Computed values

HfTiPt₂Cu₂In₂ (I-4), same cell size and shape as HfTiNi₂Cu₂In₂ by r2SCAN meta-GGA → density of states within about 0.4 eV of the Fermi level 0.395 states/eV per atom
HfInS₂ (R-3m) by RPA@r2SCAN → formation energy -1.31 eV/atom
CSe2 (Pa-3) by r2SCAN+rVV10 → volume 29.3 Å³/atom
InGa₃N₃Sb (P3m1) by PET-MAD-S 1.6 (machine-learned potential) (remark: doubtful: the cell is unstable against strain in DFT) → shear modulus (Hill average) 26.33 GPa, Young's modulus (Hill average) 70.26 GPa, elastic constant C11 174.1 GPa, elastic constant C12 72.85 GPa, elastic constant C13 16.26 GPa, elastic constant C33 111.5 GPa
Sn₄Ta₄TeSe₃ (I4mm), +2% (001) biaxial strain by rVV10 (remark: doubtful) → energy relative to the unstrained cell 8.690 meV/atom
BaTiTe₃ (P3m1) by LAK → formation energy -0.86 eV/atom
Cr₂Ir (C2/m) by r2SCAN meta-GGA → volume 12.3 Å³/atom
TiIrGe (P-62m) by DFT (PBEsol) → volume 15.0 Å³/atom
Pt₄Cu₃Al (I4/mmm) by EAM (force field) (remark: doubtful: it relaxed to a cell whose proportions differ from the given one's by over 8%) → elastic constant C44 79.98 GPa, Poisson's ratio (Hill average) 0.370, longitudinal speed of sound in a polycrystal 4.147 km/s, transverse speed of sound in a polycrystal 1.881 km/s, elastic Debye temperature 265.9 K
2H-WSe₂ (P6₃/mmc), [1-100], [11-20] shear strain component = +2.25% by r2SCAN+rVV10 → onset of strong absorption (10 per μm) 1.795 eV, reflectance at 589 nm 38.63 %, refractive index at 589 nm 4.232, extinction coefficient at 589 nm 0.457, refractive index at 193 nm 1.825, extinction coefficient at 193 nm 2.402; vs experiment: unstrained WSe2 (P63/mmc): refractive index = 4.5
Al₆NP₃As₂ (Pm) by MACE-MPA-0+D3(BJ) (machine-learned potential) → shear modulus (Hill average) 36.58 GPa, Young's modulus (Hill average) 97.85 GPa, Poisson's ratio (Hill average) 0.338, Vickers hardness (empirical estimate) 5.523 GPa, longitudinal speed of sound in a polycrystal 6.983 km/s, transverse speed of sound in a polycrystal 3.458 km/s
HgZnSSe (R3m) by DFT (PBEsol) → shear modulus (Hill average) 20.05 GPa, Young's modulus (Hill average) 54.09 GPa, elastic constant C11 84.99 GPa, elastic constant C12 41.29 GPa, elastic constant C13 44.22 GPa, elastic constant C33 114.1 GPa
YInMn₂O₇ (Imma) by r2SCAN meta-GGA → hole mass (harmonic mean over directions) 2.302 m_e, largest spin moment on one atom 2.701 μB
VTe (Cmcm), +2.4% uniaxial strain along [100], other dimensions held by DFT (PBEsol) → largest spin moment on one atom 1.920 μB, energy relative to the unstrained cell 5.556 meV/atom, uniaxial stress, positive in tension 3.545 GPa
La₂Co₃RuGe₄ (P-4m2) by r2SCAN meta-GGA → density of states within about 0.2 eV of the Fermi level 0.571 states/eV per atom, spin polarisation near the Fermi level 13.35 %, shear modulus (Hill average) 65.01 GPa, Young's modulus (Hill average) 163.8 GPa, elastic constant C11 214.9 GPa, elastic constant C12 72.37 GPa
LiPd₂Sb (Fm-3m) by HSE06 hybrid DFT → bulk modulus 119 GPa
BaSrZr2O6 (Amm2), -2% biaxial strain in the (100) plane by mBJ (remark: doubtful: the result may have an error that comes from the set-up or the analysis) → mean electron effective mass 0.58 m_e
Y₂Zn₂In (P4/mbm) by PET-OMAD-S (machine-learned potential) → volume 21.9 Å³/atom
V₂WMn₂ (R-3m), same cell size and shape as V₂WMo₂ by DFT (PBEsol) (remark: doubtful) → net magnetic moment 0.25 μB/atom
HfTiSnS₆ (R-3) by r2SCAN+D3(BJ) → theoretical band gap 0.46 eV
CuAuIn (Imma) by r2SCAN meta-GGA → theoretical band gap 0.00 eV
TiV₂CrN₄ (Imma), Imma-type order, 46% pairs of dissimilar atoms by PBEsol+DMFT → largest lasting moment of a d shell in the paramagnet 2.197 μB, largest instantaneous moment of a d shell 2.621 μB
PuSi₃ (Pm-3m) by HSE06 hybrid DFT (remark: not the ground state) → net magnetic moment 1.17 μB/atom
Cs2YScSe4 (P-3m1), +2.4% biaxial strain in the (11-20) plane by HSE06 hybrid DFT → theoretical band gap 2.41 eV
Ti₃Cu₄SiGe (P-6) by PET-OMAD-S (machine-learned potential) → lowest optical phonon at the zone centre (negative if imaginary) 106.7 cm⁻¹
GaAl₃N₂As₂ (Cm), under biaxial strain of -1.5% in the (010) plane, other dimensions fixed by PET-MAD-S 1.6 (machine-learned potential) → energy relative to the unstrained cell 5.925 meV/atom, mean in-plane stress, positive in tension -4.157 GPa
Mg₂ZnHgSe₄ (Cm), -1% [100] uniaxial strain by HSE06 hybrid DFT → theoretical smallest direct gap 2.014 eV, energy relative to the unstrained cell 0.549 meV/atom, uniaxial stress, positive in tension -0.659 GPa
ScInO3 (P2/m) by MACE-MPA-0 (machine-learned potential) → lowest optical phonon at the zone centre (negative if imaginary) -133.9 cm⁻¹
Ba₂LaNbO₆ (C2/m) by SevenNet-0+D3(BJ) (machine-learned potential) → formation energy -3.09 eV/atom
Mg2Pt2Ga (Immm) by rSCAN → density of states within about 0.2 eV of the Fermi level 0.294 states/eV per atom
ordered Hf₀.₅Ti₀.₅Se₂ (C2/m) by DFT-LDA (remark: doubtful: it includes the strain energy of another functional's geometry) → formation energy -1.21 eV/atom
PbS (Amm2) by DFT-LDA → volume 27.0 Å³/atom; vs experiment: PbS (Fm-3m): volume = 25.91 Å³/atom (150 K, diffraction)